Simulation summary

Cs2ZrSb2 [Ibam]
functional: HSE06
calculated lowest direct bandgap: 0.86 eV

rhombohedral Hg<sub>3</sub>AsS<sub>4</sub>Cl [R3m]
functional: HSE06
calculated lowest direct bandgap: 2.54 eV
calculated band gap with SOC: 2.54 eV
lab value: Hg3AsS4Cl (P63mc): optical gap 2.41 eV (taken as an indirect gap, at room temperature, from a Tauc plot of absorption, on a single crystal)

orthorhombic Sr<sub>2</sub>CaBr<sub>6</sub> [Pnnm]
functional: r2SCAN
calculated lowest direct bandgap: 5.31 eV

orthorhombic RbLuHfO<sub>4</sub> [Pmc2<sub>1</sub>]
functional: HSEsol
calculated lowest direct bandgap: 5.60 eV
ρ<sub>calc</sub>: 8.53 g cm⁻³

delafossite YCuO<sub>2</sub> [R-3m]
functional: HSE06
calculated lowest direct bandgap: 4.02 eV

monoclinic RbTlHg<sub>2</sub>Br<sub>6</sub> [P2<sub>1</sub>/m], no spin
functional: r²SCAN+rVV10
calculated lowest direct bandgap: 1.07 eV

orthorhombic WO<sub>3</sub> [P2<sub>1</sub>2<sub>1</sub>2<sub>1</sub>]
functional: HSE06
calculated lowest direct bandgap: 3.18 eV
lab value: WO3 (P21/c): smallest direct gap 3.5 eV (direct optical gap, photoelectrochemical)

monoclinic NaLiLu<sub>2</sub>O<sub>4</sub> [P2/c]
functional: HSE06
calculated lowest direct bandgap: 5.64 eV
ρ<sub>calc</sub>: 7.43 g cm⁻³
energy above the convex hull of competing phases: 10 meV atom⁻¹

cubic perovskite CdCsF₃
functional: HSE06
calculated lowest direct bandgap: 6.71 eV

zircon-type LuPO<sub>4</sub>
functional: PBE0
calculated lowest direct bandgap: 8.75 eV
ρ<sub>calc</sub>: 6.47 g cm⁻³
energy above the convex hull of competing phases: -172 meV atom⁻¹
lab value: optical gap 8.6 eV (host exciton creation energy), density 6.53 g/cm³

monoclinic PbBi<sub>2</sub>O<sub>4</sub>Br<sub>2</sub> [C2/c]
functional: HSE06
calculated lowest direct bandgap: 1.03 eV

rhombohedral K<sub>2</sub>B<sub>2</sub>S<sub>3</sub>O<sub>13</sub> [R32]
functional: HSE06
calculated lowest direct bandgap: 7.53 eV

tetragonal NeHg<sub>2</sub>Cl<sub>4</sub> [I-4]
functional: HSE06
calculated lowest direct bandgap: 3.03 eV

Sc2VF9 [Cmmm]
functional: r²SCAN+U
calculated lowest direct bandgap: 1.96 eV

CaSnN₂ [No. 166]
functional: r²SCANh
calculated lowest direct bandgap: 2.92 eV
ρ<sub>calc</sub>: 5.99 g cm⁻³
energy above the convex hull of competing phases: -82 meV atom⁻¹
lab value: band gap 2.3 eV (UV-vis diffuse reflectance)

tetragonal CsLiMn<sub>2</sub>As<sub>2</sub> [P4mm]
functional: HSE06
calculated lowest direct bandgap: 1.38 eV
ρ<sub>calc</sub>: 4.15 g cm⁻³